Computed values

Nb<sub>2</sub>Mo<sub>5</sub> [I4/mmm], uniaxial strain ε = -0.8% along [110]
functional: SG4
density of states within about 0.2 eV of the Fermi level: 0.538 states/eV per atom

hafnon (hafnium silicate), biaxial ε<sub>∥</sub> = +0.5%, (001) plane
functional: PBEsol
volume: 11 Å³/atom
expt.: unstrained HfSiO4 (I41/amd): volume = 10.73 Å³/atom (diffraction)

MnPt (platinum manganese) [Pmma]
functional: MVS
density of states within about 0.4 eV of the Fermi level: 0.353 states/eV per atom
largest spin moment on one atom: 4.104 μB
expt.: MnPt (ordered): ordered moment = 4.3 μB (for Mn, neutron diffraction)

C<sub>6</sub>H<sub>9</sub>AlF<sub>3</sub>NO [P2<sub>1</sub>/c]
functional: optPBE-vdW
volume: 10 Å³/atom

RuAl<sub>2</sub> [Pnma]
functional: PBEsol
density of states within about 0.4 eV of the Fermi level: 0.384 states/eV per atom
shear modulus (Hill average): 88.00 GPa
Young's modulus (Hill average): 225.8 GPa
energy relative to the Fddd structure: 92.57 meV/atom
Poisson's ratio (Hill average): 0.283
longitudinal speed of sound in a polycrystal: 6.840 km/s

VO<sub>2</sub> (vanadium dioxide) [Pa-3], lattice fixed to that of SnO<sub>2</sub>
functional: TPSS
magnetic moment: 0.3 μB/atom

Y<sub>2</sub>Mn<sub>3</sub>CoSi<sub>4</sub> [P-4m2]
functional: r2SCAN
remark: doubtful
lowest optical phonon at the zone centre (negative if imaginary): 121.3 cm⁻¹

Ca<sub>2</sub>CdZnSe<sub>4</sub> [Amm2]
functional: MS2
remark: doubtful: it includes the strain energy of another functional's geometry
energy relative to the I-42m order: 10.24 meV/atom

Ti<sub>3</sub>Fe<sub>2</sub>Co [Cm], lattice fixed to that of Mn<sub>3</sub>Fe<sub>2</sub>Co
functional: PBEsol
density of states within about 0.2 eV of the Fermi level: 0.979 states/eV per atom
spin polarisation near the Fermi level: 10.82 %
largest spin moment on one atom: 0.867 μB

Ti<sub>2</sub>CoZn [P4/mmm]
functional: PBEsol
remark: without LO-TO splitting
highest zone-center phonon: 296 cm-1

RePt3 [P63/mmc]
functional: WC
remark: doubtful
density of states within about 0.2 eV of the Fermi level: 0.925 states/eV per atom

HfAg [P4/nmm], +0.75% shear strain between [100] and [001]
functional: BLYP
density of states within about 0.2 eV of the Fermi level: 0.549 states/eV per atom
mean Fermi velocity: 5.015 10⁵ m/s
energy relative to the unstrained cell: 0.244 meV/atom
shear stress: 0.517 GPa

Mg<sub>3</sub>Y<sub>3</sub>RhCuZn [P-62c]
functional: PET-OMat-S (machine-learned potential)
formation energy: -0.4 eV/atom

cubic Ba2BiTaO6 [Fm-3m]
functional: r2SCAN
volume: 16 Å³/atom

Co5Cu4 [I4/mmm]
functional: r2SCAN
calculated band gap: 0.0 eV

NiGeS<sub>3</sub> [P-31m], lattice fixed to that of SnGeS<sub>3</sub>
functional: PBEsol+DMFT
largest lasting moment of a d shell in the paramagnet: 0.494 μB
largest instantaneous moment of a d shell: 1.205 μB
mass enhancement of the quasiparticles: 1.543

Al<sub>2</sub>GaPAs<sub>2</sub> [Imm2], +4.5% shear, axes [100] and [001]
functional: r2SCAN+D4
hole mass (harmonic mean over directions): 0.270 m_e
energy relative to the unstrained cell: 8.610 meV/atom
shear stress: 2.820 GPa

ThSi2-type yttrium disilicide, biaxial ε<sub>∥</sub> = +3.6%, (001) plane
functional: r2SCAN
density of states within about 0.2 eV of the Fermi level: 0.435 states/eV per atom
mean in-plane stress, positive in tension: 0.282 GPa

Ag<sub>2</sub>AlF<sub>5</sub> [Immm]
functional: PBEsol
shear modulus (Hill average): 21.72 GPa
Young's modulus (Hill average): 59.46 GPa
Poisson's ratio (Hill average): 0.369
longitudinal speed of sound in a polycrystal: 4.363 km/s
transverse speed of sound in a polycrystal: 1.989 km/s

Pb<sub>2</sub>ScBiO<sub>6</sub> [R-3], uniaxial strain ε = +0.75% along [0001]
functional: r2SCAN
volume: 14 Å³/atom

Au<sub>2</sub>ZnGeSe<sub>4</sub> [Pmn2<sub>1</sub>]
functional: r2SCAN
formation energy: -0.3 eV/atom

γ-titanium aluminide [P4/mmm]
functional: r2SCAN
density of states within about 0.2 eV of the Fermi level: 0.792 states/eV per atom
mean Fermi velocity: 4.092 10⁵ m/s

MnHg<sub>3</sub>Se<sub>4</sub> [P-43m], without spin polarization
functional: MS-PBEl
volume: 28 Å³/atom

Sc<sub>2</sub>In<sub>2</sub>C [R-3m]
functional: PBEsol
volume: 20 Å³/atom